DFT results

compound & space group & case & method & remark & highest zone-center phonon frequency [cm-1] & measured \\
\hline
monoclinic NaMgAlO3 & C2/c, No. 15 & - & DFT (PBEsol) & without LO-TO splitting & 889 & - \\
cubic NbMo & Pm-3m, No. 221 & - & DFT (PBEsol) & without LO-TO splitting & 258 & - \\
cubic YHg & Pm-3m, No. 221 & - & DFT (LDA) & without LO-TO splitting & 106 & - \\
LiBPbO4 & I-4 & on the lattice of LiBGeO4 & DFT (PBEsol) & without LO-TO splitting & 1007 & - \\
cubic NiO & - & at 20 GPa & DFT (r2SCAN) & doubtful; without LO-TO splitting & 482 & NiO (Fm-3m): highest zone-centre phonon = 399 cm⁻¹ (at room temperature, by infrared reflectivity, on a single crystal) \\
Zn2SeTe & P3m1 & - & DFT (r2SCAN) & without LO-TO splitting & 209 & - \\
trigonal HfMoCN & P3m1, No. 156 & - & PET-OMat-S (machine-learned potential) & without LO-TO splitting & 728 & - \\
rhombohedral ordered In0.4Ga0.6As & R3m, No. 160 & - & PET-OMat-S (machine-learned potential) & without LO-TO splitting & 249 & In0.4Ga0.6As (alloy, F-43m): highest zone-centre phonon = 260 cm⁻¹ (far-infrared reflectivity) \\
tetragonal Sr2TiSnO6 & I4/m, No. 87 & - & DFT (LDA) & without LO-TO splitting & 808 & - \\
C15 CaAl2 & Fd-3m, No. 227 & - & PET-MAD-S 1.6 (machine-learned potential) & without LO-TO splitting & 328 & - \\
orthorhombic TaWSe4 & Cmmm, No. 65 & - & MACE-MPA-0 (machine-learned potential) & without LO-TO splitting & 250 & - \\
rhombohedral KNbO3 & - & +0.8% biaxial strain in the (0001) plane & PET-OMAD-S (machine-learned potential) & without LO-TO splitting & 549 & unstrained KNbO3 (R3m): highest zone-centre phonon = 600 cm⁻¹ (A1(TO) frequency) \\
monoclinic Ge3Hf3N8 & Cc, No. 9 & - & SevenNet-0 (machine-learned potential) & without LO-TO splitting & 809 & - \\
tetragonal GeSi2 & I-4m2, No. 119 & -1% biaxial strain in the (001) plane & GFN1-xTB (tight binding) & without LO-TO splitting & 441 & - \\
cubic MnNiInSn & F-43m, No. 216 & - & PET-OMat-S (machine-learned potential) & without LO-TO splitting & 152 & - \\
Cs2AgCrCl6 & P-3m1 & - & DFT (PBE) & without LO-TO splitting & 293 & - \\
tetragonal GeZr3O8 & I4/mmm, No. 139 & - & MACE-MPA-0 (machine-learned potential) & without LO-TO splitting & 640 & - \\
trigonal B2NP & P3m1, No. 156 & +1% uniaxial strain along [1-100], other dimensions held & MACE-MPA-0 (machine-learned potential) & without LO-TO splitting & 725 & - \\
orthorhombic perovskite BaTiO3 & - & +2% biaxial strain in the (100) plane & DFT (PBEsol) & without LO-TO splitting & 546 & unstrained BaTiO3 (Amm2): highest zone-centre phonon = 532 cm⁻¹ (Raman scattering) \\
trigonal B6Al2P7As & P3m1, No. 156 & - & PET-OMAD-S (machine-learned potential) & without LO-TO splitting & 745 & - \\
InAs & - & - & RPBE & without LO-TO splitting & 192 & highest zone-centre phonon = 214.8 cm⁻¹ \\
orthorhombic TiNbGeSi3 & C222, No. 21 & - & PET-OMat-S (machine-learned potential) & without LO-TO splitting & 391 & - \\
trigonal ordered HgS0.5Se0.5 & P3m1, No. 156 & - & Stillinger-Weber (force field) & without LO-TO splitting & 341 & - \\
tetragonal BiSc2InN4 & P4/mmm, No. 123 & - & SevenNet-0 (machine-learned potential) & without LO-TO splitting & 377 & - \\
cubic CsCaHfNbO6 & F-43m, No. 216 & - & MACE-MPA-0 (machine-learned potential) & without LO-TO splitting & 791 & - \\
rhombohedral RuBiO3 & R-3, No. 148 & - & PBE+D3(BJ) & without LO-TO splitting & 497 & - \\
trigonal LaAgOSe & P3m1, No. 156 & - & DFT (PBEsol) & without LO-TO splitting & 297 & - \\
FeCoNi6 & P4/mmm & - & MEAM (force field) & without LO-TO splitting & 309 & - \\
orthorhombic PtNiCu2Al4 & Pmmm, No. 47 & - & PET-OMat-S (machine-learned potential) & without LO-TO splitting & 369 & - \\
rhombohedral AgLaO2 & R-3m, No. 166 & - & DFT (PBE) & without LO-TO splitting & 388 & - \\
rhombohedral Ga3ScO6 & R3, No. 146 & - & GFN1-xTB (tight binding) & without LO-TO splitting & 591 & - \\
LaFeSi & P4/nmm & +0.5% uniaxial strain along [110] & MACE-MPA-0 (machine-learned potential) & without LO-TO splitting & 339 & - \\